DFT results

Ti4Ru5Zn (P4/mmm); r²SCAN; phonon-limited resistivity at 300 K: 12.0 μΩ cm
rock-salt YBi (Fm-3m); r²SCAN; phonon-limited resistivity at 300 K: 27.0 μΩ cm; vs lab value: resistivity = 20 μΩ cm (single crystal, 300 K, four-probe)
LaFeCoC2 (I-4m2); r²SCAN; phonon-limited resistivity at 300 K: 19.0 μΩ cm
Pt6Si5 (P21/m); GGA-PBEsol; phonon-limited resistivity at 300 K: 43.0 μΩ cm
B20 NiSi (P213); r²SCAN; phonon-limited resistivity at 300 K: 36.0 μΩ cm; vs lab value: NiSi (Pnma): resistivity = 10.5 μΩ cm (298 K)
CoIn3 (P42/mnm); r²SCAN; phonon-limited resistivity at 300 K: 44.0 μΩ cm
Ti3TaN4 (Pm-3m); PBEsol + SOC; phonon-limited resistivity at 300 K: 19.0 μΩ cm
hexagonal Sc3In (P63/mmc); GGA-PBEsol; phonon-limited resistivity at 300 K: 48.0 μΩ cm
La4SiSe2S (P2/m); r²SCAN; phonon-limited resistivity at 300 K: 26.0 μΩ cm
Co5Ga (C2/m); GGA-PBEsol; phonon-limited resistivity at 300 K: 6.5 μΩ cm
Li2Nd2Si3 (Cmcm); r²SCAN; phonon-limited resistivity at 300 K: 56.0 μΩ cm
ScZnAl2 (P4/mmm); r²SCAN; phonon-limited resistivity at 300 K: 7.5 μΩ cm